At the PET-OMAD-S (machine-learned potential) level, FeGa3 in P4_2/mnm shows a mean atomic volume of 15.4 Å³/atom. When it is measured, the volume is 16.12 Å³/atom (diffraction).

At the hybrid DFT (HSE06) level, Ga2SbSe4 in I4/m (remark: without LO-TO splitting) shows a highest optical phonon frequency at Γ of 283 1/cm.